[r2SCAN] rutile-type zirconia: calculated band gap = 4.13 eV [observed: ZrO2 (phase not stated): band gap = 5.8 eV (gate oxide)]
[r2SCAN] Sc4Pd2ZnGa [R-3m, rhombohedral]: interband ε2 (3 eV) = 8.1, interband ε2 (5 eV) = 11
[HSE06] delta-niobium nitride: calculated band gap = 0.00 eV [observed: band gap = 0 eV (a metal, no gap)]
[r2SCAN] Fe3Ni [I4/mmm]: volume = 11.7 Å³/atom
[r2SCAN+U] Pb2MnPuO6 [C2/m, monoclinic]: formation energy = -2.08 eV/atom
[r2SCAN] Ti6Pb2O [P-3m1]: interband ε2 (0.5 eV) = 72, interband ε2 (0.75 eV) = 50, interband ε2 (1 eV) = 35, interband ε2 (1.25 eV) = 30, interband ε2 (1.5 eV) = 22, interband ε2 (2 eV) = 17
[r2SCAN] Y2VRu3 [Cmmm, orthorhombic]: mean Bader basin volume (Y) = 13.8 Å³, mean Bader basin volume (V) = 10.7 Å³, mean Bader basin volume (Ru) = 22.1 Å³
[r2SCAN] Ca2Pt3AuZn4 [P-4m2, tetragonal]: mean interband ε2 from 800 to 2500 nm = 45
[r2SCAN] CaYPdAu [Amm2, orthorhombic]: interband ε2 (3 eV) = 7.7, interband ε2 (5 eV) = 5.5
[r2SCAN] Ti7Bi3 [C2/m, monoclinic]: electrons per atom (filled shells, Ti 3d) = 3.0, band centre from the Fermi level (filled shells, Ti 3d) = -1.33 eV, electrons per atom (filled shells, Bi 6s) = 1.6, band centre from the Fermi level (filled shells, Bi 6s) = -12.01 eV, electrons per atom (filled shells, Bi 6p) = 3.8, band centre from the Fermi level (filled shells, Bi 6p) = -3.88 eV
[r2SCAN] NbNi3Au2 [Cmmm, orthorhombic]: nearest neighbours (Nb–Ni) = 2.56 Å, nearest neighbours (Ni–Au) = 2.65 Å
[r2SCAN+rVV10] BaGeS3 [C2/m]: elastic constant (C11) = 38.6 GPa, elastic constant (C12) = 22.3 GPa, elastic constant (C13) = 31.5 GPa, elastic constant (C22) = 85.0 GPa, elastic constant (C23) = 30.1 GPa, elastic constant (C33) = 52.3 GPa
[r2SCAN+U] Li2VO2F2 [Cm, monoclinic]: mean Bader charge (Li) = 0.91 e, mean Bader charge (V) = 2.17 e, mean Bader charge (O) = -1.14 e, mean Bader charge (F) = -0.85 e
[r2SCAN+SOC] NpTaO6 [C2/m, monoclinic]: r2SCAN gap with the coupling = 0.92 eV
[HSE06] Li2Cr3(P2O7)2 [P-1, triclinic]: calculated least direct gap = 4.65 eV
[r2SCAN] Cs2K4Cu2O5 [C2/m, monoclinic]: distance to the next valence band of its spin = 0.30 eV